Calculated properties

Compound & Symmetry & Case & Theory & Remark & Result & measured \\
\hline
BeNaAsO$_4$ & I-4 & - & AFQMC on the volume (with the RPA's size correction) & - & B$_{AFQMC}$ 68.9 GPa; V$_0$ (AFQMC) 12.12 Å³ per atom; ΔV/V (AFQMC − DFT) 0.7 % & - \\
La$_3$Ge & P4$_2$/n & - & PBEsol & - & bulk modulus 45 GPa & - \\
Co$_{21}$Sc$_2$B$_6$ & Fm-3m & - & r²SCAN & - & volume increase of the H-filled structure relative to the unfilled host 4.3 %; avg. E$_{bind}$ per interstitial H atom -0.21 eV; number of H atoms inserted per formula unit 6; decomposition energy after filling with hydrogen (negative if stable) 120 meV/atom; volume increase per H atom 2.09 Å3 & - \\
NaCl-type SrTe & - & - & HSE06 & - & theoretical lowest direct bandgap 3.26 eV; theoretical band gap in the presence of spin-orbit coupling 2.14 eV & smallest direct gap = 3.6 eV (optical spectroscopy) \\
NiVO4 & Cmcm & - & HSE06 & - & theoretical lowest direct bandgap 1.20 eV; density 4.34 g/cm^3; energy relative to the most stable decomposition products 183 meV/atom & - \\
NaAgCdS2 & P3m1 & (10-12) surface & r2SCAN+rVV10 & may be polar & surface formation energy 0.53 J/m² & - \\
La$_2$CaSe$_4$ & I-42d & - & HSE06 & - & V/N 26.3 Å³ per atom & - \\
Al$_3$TaZr$_4$ & I4/mcm & - & the RPA on the bulk modulus (on r2SCAN's orbitals) & - & bulk modulus in the random-phase approximation 120.5 GPa & - \\
La3Th3Si4 & Amm2 & - & r²SCAN & - & E$_f$ -0.67 eV atom⁻¹ & - \\
TiPbO$_3$ & R-3 & - & HSE06, with r2SCAN's spin-orbit correction & - & theoretical bandgap of the PV cell absorber 2.88 eV & - \\
LaPS3 & Pna21 & - & HSE06 & relaxed again to a b axis 11% longer than its try's & B (HSE06) 49.8 GPa; shear modulus calculated with the HSE06 hybrid functional 24 GPa; E (HSE06) 62 GPa & - \\
Ti$_3$Hf & P6/mmm & - & a learned potential, harmonic, on a structure that the potential relaxed and DFT didn't & - & lowest zone-center optical phonon frequency (MLIP, imaginary shown as negative) 68 1/cm; highest Γ-point phonon frequency without LO-TO splitting (machine-learning potential) 237 1/cm; lowest cell-doubling zone-boundary phonon frequency (MLIP, imaginary modes shown as negative) 50 1/cm; wavenumber of the largest imaginary mode from a machine-learned force field (written as negative, 0 if absent) 0 1/cm; maximum phonon frequency (machine-learning potential) 278 1/cm; MLIP-predicted mean phonon wavenumber 174 1/cm & - \\
Fe4Pt & I4/m & transition: Curie & r2SCAN linear response, Monte Carlo & - & Curie temperature from linear response 1787 K & - \\
anti-Ruddlesden-Popper Ba$_4$Sb$_2$O & - & (103) slab & r²SCAN & - & surface formation energy 0.53 J/m² & - \\
Ag$_3$SbO$_4$ & C222$_1$ & - & HSE06 & - & theoretical lowest direct bandgap 1.30 eV & - \\
In$_3$BiTe$_2$ & P-3m1 & - & the RPA on the volume (on r2SCAN's orbitals) & - & volume in the random-phase approximation 29.54 Å³ per atom & - \\